{"compound": "ZnHgS2", "space_group": "P3m1, no. 156", "system": "on the lattice of HgZnSe2", "method": "HSE06", "theoretical band gap [eV]": 0.69}
{"compound": "hexagonal close-packed Nb", "method": "RPBE", "average volume per atom [Å^3/atom]": 19.1, "experiment": "Nb (Im-3m): volume = 18.56 Å³/atom (diffraction)"}
{"compound": "GaS", "space_group": "P63mc, no. 186", "system": "+3.38% shear strain between [1-100] and [11-20]", "method": "optB88-vdW", "theoretical Eg (direct) [eV]": 1.537, "experiment": "unstrained GaS (phase not stated): smallest direct gap = 3.05 eV (single crystal, 77 K)"}
{"compound": "Zr2CS2", "space_group": "I4/mmm", "method": "LDA", "E_f [eV per atom]": -0.90}
{"compound": "Sb2Cl3Br3", "space_group": "Pm", "method": "r²SCAN", "theoretical Eg (direct) [eV]": 3.187}
{"compound": "AlNiCu2", "space_group": "Fm-3m, no. 225", "method": "PBEsol", "a-axis lattice constant [Å]": 5.718, "density [g/cc]": 7.558, "nearest-neighbor distance averaged over all atoms [Å]": 2.476}
{"compound": "Zr2TiHfSe8", "space_group": "I-42m, no. 121", "method": "MACE-MPA-0 (machine-learned potential)", "average volume per atom [Å^3/atom]": 24.0}
{"compound": "AlGa3In4N8", "space_group": "P3m1, no. 156", "system": "-1.5% biaxial strain in the (11-20) plane", "method": "r²SCAN", "out-of-plane strain normal to (11-20) [%]": 1.296}
{"compound": "CsRbCl2", "space_group": "P-3m1", "system": "+3% biaxial strain in the (0001) plane", "method": "PBEsol", "energy difference ΔE with respect to the unstrained lattice [meV/atom]": 4.831, "average in-plane normal stress (+ tensile, − compressive) [GPa]": 0.727}
{"compound": "double perovskite CaBa2TeO6", "method": "PBE", "average volume per atom [Å^3/atom]": 15.3}
{"compound": "RhHfGe", "space_group": "P-62m, no. 189", "system": "+1% uniaxial strain along [0001]", "method": "r²SCAN", "electronic density of states near the Fermi level (within about 0.2 eV) [states/eV per atom]": 0.546, "energy difference ΔE with respect to the unstrained lattice [meV/atom]": 0.620, "uniaxial stress (tension positive) [GPa]": 1.483}
{"compound": "SnAu", "space_group": "P63mc", "system": "on the lattice of SnGe", "method": "PBEsol", "nearest-neighbor distance averaged over all atoms [Å]": 2.643, "average Au-site bond length (4 nearest neighbors) [Å]": 2.646}
{"compound": "AgBF4", "space_group": "Cmcm, no. 63", "method": "PET-MAD-S 1.6 (machine-learned potential)", "E_f [eV per atom]": -2.52}
{"compound": "BaSi2O5", "space_group": "C2/m, no. 12", "method": "PBEsol", "remark": "doubtful", "electron effective mass m* [m₀]": 0.57}
{"compound": "CrIn2F4", "space_group": "I4/mmm, no. 139", "method": "r2SCAN+rVV10", "electronic density of states near the Fermi level (within about 0.2 eV) [states/eV per atom]": 0.389, "spin polarization near the Fermi level [%]": 36.32, "maximum local spin moment [μ_B]": 2.827}
{"compound": "Pb2Zn5S6Se", "space_group": "R3m", "method": "SevenNet-l3i5 (machine-learned potential)", "remark": "without LO-TO splitting", "maximum zone-center phonon frequency (no LO-TO splitting) [cm^-1]": 303}
{"compound": "CdZn4Se5", "space_group": "I-4m2", "method": "PBE+D3(BJ)", "E_f [eV per atom]": -0.57}
{"compound": "PtSbTe3", "space_group": "R-3m, no. 166", "method": "rev-vdW-DF2", "average volume per atom [Å^3/atom]": 27.4}
{"compound": "orthorhombic SiSe2", "space_group": "Ibam, no. 72", "system": "+3% biaxial strain in the (100) plane, other dimensions held", "method": "rev-vdW-DF2", "direction-averaged hole mass mh (harmonic mean) [m₀]": 1.293, "energy difference ΔE with respect to the unstrained lattice [meV/atom]": 8.360, "average in-plane normal stress (+ tensile, − compressive) [GPa]": 1.636}
{"compound": "MgPbS2", "space_group": "R3m, no. 160", "system": "at 4 GPa", "method": "SevenNet-0 (machine-learned potential)", "average volume per atom [Å^3/atom]": 25.9}
{"compound": "W2Nb", "space_group": "P-3m1, no. 164", "method": "r²SCAN", "average volume per atom [Å^3/atom]": 17.1}
{"compound": "W3Mo5", "space_group": "C2/m", "method": "PET-MAD-S 1.6 (machine-learned potential)", "average volume per atom [Å^3/atom]": 15.9}
{"compound": "TiNb2MoN4", "space_group": "P-3m1", "system": "-1.5% biaxial strain in the (0001) plane", "method": "AM05", "electronic density of states near the Fermi level (within about 0.2 eV) [states/eV per atom]": 0.369}
{"compound": "ZrHf3O8", "space_group": "Cmmm, no. 65", "method": "PBEsol", "remark": "without LO-TO splitting", "maximum zone-center phonon frequency (no LO-TO splitting) [cm^-1]": 696}